MgZrCo₄ [F-43m, No. 216] was studied in rVV10, where its longitudinal speed of sound in a polycrystal equals 5.684 km/s, its transverse speed of sound in a polycrystal equals 2.929 km/s and its elastic Debye temperature equals 409.6 K.

Mn2FeIr2CoAlGa [Pmm2] (1 + 1 superlattice) was studied in PET-OMat-S (machine-learned potential), where its volume equals 13 Å³/atom.

Within HSE06, MgIr₂CoC [P4/mmm, No. 123] is found to have a density of states within about 0.4 eV of the Fermi level of 0.225 states/eV per atom and a spin polarisation near the Fermi level of -44.27 %.

Within vdW-DF2, FeCo₂Ir₂ZnGa₂ [P4/mmm, No. 123] (m/n superlattice, m = 2, n = 2) is found to have a net moment of 0.6 μB/atom.

Within v2-sregTM, NiPtAuZn [P4/mmm] (2 + 2 superlattice) is found to have a calculated band gap of 0.0 eV.

Co₂PtPdCuSi [Pmm2, No. 25] (m/n superlattice, m = 3, n = 3) was studied in r2SCAN, where its calculated band gap equals 0.0 eV.

Within LDA, β-molybdenum digermanide [I4/mmm, No. 139] is found to have a density of states within about 0.4 eV of the Fermi level of 0.255 states/eV per atom.

Ti₃Ge [Pm-3n, No. 223] was studied in r2SCAN, where its density of states within about 0.4 eV of the Fermi level equals 1.332 states/eV per atom.

Within PBEsol, orthorhombic palladium monosilicide is found to have a density of states within about 0.4 eV of the Fermi level of 0.264 states/eV per atom.

Within r2SCAN, Au₃InBiSb [Cmmm, No. 65] (m/n superlattice, m = 1, n = 1) is found to have an energy of formation of -0.1 eV/atom.

Ca₂CdZnSe₂S₂ [Pm, No. 6] (m/n superlattice, m = 2, n = 2) was studied in PET-MAD-S 1.6+D3(BJ) (machine-learned potential), where its shear modulus (Hill average) equals 8.03 GPa, its Young's modulus (Hill average) equals 22.81 GPa, its Poisson's ratio (Hill average) equals 0.419, its longitudinal speed of sound in a polycrystal equals 4.010 km/s, its transverse speed of sound in a polycrystal equals 1.496 km/s and its elastic Debye temperature equals 167.0 K.

Zn₂Cd₂S₂SeTe [C2, No. 5] (m/n superlattice, m = 1, n = 1) was studied in Stillinger-Weber (force field), where its elastic Debye temperature equals 286.9 K.

In experiments on Nb2Se3 (P21/m), the volume is 20.02 Å³/atom (diffraction). Nb₂Se₃ [P2₁/m, No. 11] was studied in PET-MAD-S 1.6 (machine-learned potential), where its volume equals 21 Å³/atom.

Within v2-sregTM, Zr₃In [Pm-3n, No. 223] is found to have a density of states within about 0.4 eV of the Fermi level of 1.157 states/eV per atom.

CdCN₂ (cadmium carbodiimide) [R-3m, No. 166] was studied in HSE06, where its energy of formation equals 0.1 eV/atom.

Within r²SCAN+rVV10, Zr₆FeSe₂ [P-62m, No. 189] is found to have a volume of 19 Å³/atom.